Compound  Space group  Case  Theory  Cell volume per atom [A^3/atom]  measured
In3Al2GaP3As3  Cm  -3% strain applied along the [001] axis  PBEsol  24  -
K3NbO8  I-42m  +2% isotropic strain within the (110) plane  PBEsol  15  -
WMoN2  P63/mmc  -  r²SCAN  10  -
Cu3MnVSb4  P63/mmc  -  PBE  18  -
Zr4MgAlC2  P-6m2  -  PBE  18  -
boron phosphide  P63/mmc  -  GFN1-xTB (tight binding)  16  BP (F-43m): volume 11.68 Å³/atom (diffraction)
1T-palladium ditelluride  -  +2% strain applied along the [1-100] axis  MACE-MPA-0 (machine-learned potential)  26  unstrained PdTe2 (P-3m1): volume 23.90 Å³/atom (113 K, diffraction)
Li2TaNbO6  Fm-3m  at 7.5 gigapascals  MACE-MPA-0 (machine-learned potential)  12  -
zirconium tetrachloride  P2/c  -  PBE+D3(BJ)  28  volume 27.82 Å³/atom (diffraction)
MgAu2SiS4  Pmn21  -  LDA  20  -
pyrite-type iridium ditelluride  -  -1.5% strain applied along the [111] axis  PBE  23  unstrained IrTe2 (C2): volume 23.77 Å³/atom (100 K, diffraction)
Fe4CoMnNi2  P4/mmm  -  PBE  12  -
Ru2CoNiAl4  R-3m  -  PBE  13  -
cubic double perovskite MgSr2TeO6  -  -  PET-OMAD-S (machine-learned potential)  13  -
AsGa2N3  Imm2  -  PBEsol  13  -
PtMoTe4  P2/m  at 1 gigapascals  optB88-vdW  27  -
Cd4As2S  P3m1  -  MACE-MPA-0 (machine-learned potential)  31  -
W4S5Se3  Cm  Cm ordering, 50% unlike pairs  r2SCAN+D3(BJ)  19  -
WNbC  P3m1  -  PET-OMat-S (machine-learned potential)  13  -
Cs3KAg2Sb2  Pm  -3% isotropic strain within the (001) plane  PBE  41  -
SnSi2C3  I-4m2  -1.2% isotropic strain within the (001) plane  SCAN  12  -
TaCo3  P3m1  at 5 gigapascals  MACE-MPA-0 (machine-learned potential)  12  TaCo3 (Pm-3m) at ambient pressure: volume 12.36 Å³/atom (diffraction)
ScBiO3  R3c  -  SevenNet-l3i5 (machine-learned potential)  14  ScBiO3 (C2): volume 13.73 Å³/atom (diffraction)
Ba2MgIrO6  Fm-3m  -  PBE  14  -
ReNCl4  I4  +0.8% uniaxial strain along [001]  r2SCAN+rVV10  22  -
InAlAsSb  P3m1  at 4 gigapascals  PBEsol  27  -
TiNbCN  Cm  -0.75% isotropic strain within the (001) plane  r²SCAN  10  -
HfZrC2  P4/nmm  -  SevenNet-l3i5 (machine-learned potential)  13  -
Ni3AgIn6  P3m1  -3.6% isotropic strain within the (11-20) plane  PBEsol  18  -
GaAl3NSb3  Cm  -  PET-MAD-S 1.6 (machine-learned potential)  23  -
Sr5Si3  I4/mcm  -  MACE-MPA-0 (machine-learned potential)  32  volume 32.17 Å³/atom (298 K, diffraction)
Ru2BSb  P21  -  SevenNet-l3i5 (machine-learned potential)  15  -